DFT results

ordered Hf0.5Zr0.5N (P4/mmm), neutral N vacancy (next to 4 Hf and 2 Zr), under -0.8% of biaxial strain in the (001) plane, 32-atom cell by GGA-PBE -> DOS within ~0.4 eV of EF 0.326 states/eV per atom
TiMoS4 (P-6m2), P substituting for S (next to 3 Mo), 1 in 16 by PBE+D3(BJ) -> DOS within ~0.4 eV of EF 0.366 states/eV per atom
vacancy-ordered double perovskite rubidium hexachloroplatinate, neutral Pt vacancy, 36-atom cell, from the pure elements by LDA (remark: doubtful: it includes the strain energy of another functional's geometry) -> formation enthalpy 5.57 eV
C40 tantalum disilicide (P6_422), (0001) facet, 8.7 Å film by GGA-PBE -> DOS within ~0.2 eV of EF 0.725 states/eV per atom
WSeS (tungsten sulfoselenide) (C2/m) by PBE+D3(BJ) -> cell length a 25.64 Å, b 3.216 Å, c 5.557 Å, calculated density 8.719 g/cm^3, average distance from each atom to its closest neighbor 2.447 Å, W–neighbour distance averaged over the 6 closest atoms 2.471 Å
TaVF (Cm), (010) facet, 6.1 Å film by GGA-PBEsol -> work function Φ 3.35 eV
Si7Sb (Amm2), middle pair by GGA-PBEsol -> calculated energy of the lowest unoccupied state relative to the highest occupied state 0.000 eV
SnO2 (tin dioxide) (I-42d), (110) facet, 10.3 Å film by HSE06@PBE -> E_vac − E_VBM 9.08 eV [measured: SnO2 (rutile, P42/mnm): ionisation energy 8.5 eV]
antifluorite K2Se (Fm-3m) by LDA -> E_form -1.14 eV atom⁻¹ [measured: formation enthalpy -372.6 kJ/mol]
Mo2SSe2Te (P2_1/m), neutral S vacancy, 24-atom cell by PBE+D3(BJ) -> average outward breathing displacement of the defect's nearest neighbours -0.042 Å, maximum host-atom displacement 0.098 Å
Ti2MoWSi8 (C222) by optB88-vdW -> DOS within ~0.4 eV of EF 0.360 states/eV per atom, mixing energy relative to TiWSi4 and TiMoSi4 in the F222 structure -0.166 meV atom⁻¹
Sc2InGaO6 (P-3m1), neutral O vacancy (next to 3 Ga and 1 Sc), 30-atom cell by HSE -> calculated max. energy gap near EF 2.398 eV, calculated energy of the lowest unoccupied state relative to the highest occupied state 2.398 eV
PbBi2Te4 (R3m), neutral Bi on the Pb site, 28-atom cell by LDA -> calculated energy of the lowest unoccupied state relative to the highest occupied state 0.000 eV
S (sulfur) (P3_221) by PBE+D3(BJ) -> conduction-band effective mass 1.25 m0
HfSn3Se8 (P-3m1), isolated sheet, 2 layers by HSE06@PBE -> E_vac − E_VBM 6.42 eV
Cd5ZnS5Se (P2), As atom occupying a S lattice site (site 2 of 3), 1 in 10 by SevenNet-l3i5 (machine-learned potential) -> substitution energy 1.72 eV
ordered Ge0.5Si0.5C (R3m) by GGA-PBE -> E_form 0.30 eV atom⁻¹
MoSeTe (P6_3mc), isolated sheet, 1 layer by LDA (remark: doubtful) -> CBM depth below vacuum 4.39 eV
MoMn (Cmmm), (010) facet, 16.9 Å film by WC (remark: doubtful) -> work function Φ 4.29 eV
HfZrCN (R3m), neutral Hf vacancy, 28-atom cell, from the pure elements by MACE-MPA-0 (machine-learned potential) -> formation enthalpy 5.43 eV
HfMoCN (P3m1), neutral N on the C site, 36-atom cell, from the pure elements by GGA-PBEsol -> formation enthalpy -1.73 eV
Ga4As3P (P-43m), S substituting for P, 1 in 4 by GGA-PBEsol (remark: doubtful) -> substitution energy 0.48 eV
Ga3As2Sb (Imm2), (010) facet, 12.3 Å film by GGA-PBEsol -> E_vac − E_VBM 4.60 eV
Mo3Fe3N (Fd-3m), neutral Fe vacancy (6-fold site), 28-atom cell by r2SCAN+rVV10 (remark: not the ground state) -> DOS within ~0.4 eV of EF 0.738 states/eV per atom, spin polarisation in the vicinity of the Fermi level 6.34 %, net magnetic moment of the simulation cell (spin only) 28.26 Bohr magnetons, maximum spin magnetic moment on a single atom 2.647 Bohr magnetons